Computed values

* Nb3ReS8 (space group P-6m2): r²SCAN+D3(BJ) volume 19.0 A^3/atom
* La₂CoPtC (space group P4/mmm): r2SCAN meta-GGA volume 20.2 A^3/atom
* TiAu₄ (space group Pnma): MACE-MPA-0 (machine-learned potential) volume 17.5 A^3/atom
* C₄H₅N₃O₂ (space group P1), at p = 4 GPa: rVV10 (remark: doubtful: it relaxed to a cell whose proportions differ from the given one's by over 8%) volume 8.0 A^3/atom; vs experimental value: C4H5N3O2 (P1) at ambient pressure: volume = 9.69 Å³/atom (105 K, diffraction)
* NbMo₃CN₃ (space group P3m1): OFR2 volume 10.3 A^3/atom
* TiRh₂Al₅ (space group Cm), +1.6% axial strain in the [001] direction: PET-MAD-S 1.6 (machine-learned potential) volume 15.0 A^3/atom
* Rb3ClBr2 (space group P-3m1): SCAN volume 39.1 A^3/atom
* D03-ordered Fe₃Al, +2% (111) biaxial strain: EAM (force field) volume 12.9 A^3/atom
* Nb₂AlC MAX phase (space group P6₃/mmc): PET-OMat-S (machine-learned potential) volume 14.8 A^3/atom
* ordered Zr₀.₇₅Ti₀.₂₅S₂ (space group Cmmm): HSE06 hybrid DFT volume 22.2 A^3/atom
* Fe2Si (space group P-3m1): DFT (PBEsol) volume 10.4 A^3/atom
* MoNi₂Ga (space group P4/mmm): DFT (PBEsol) volume 12.3 A^3/atom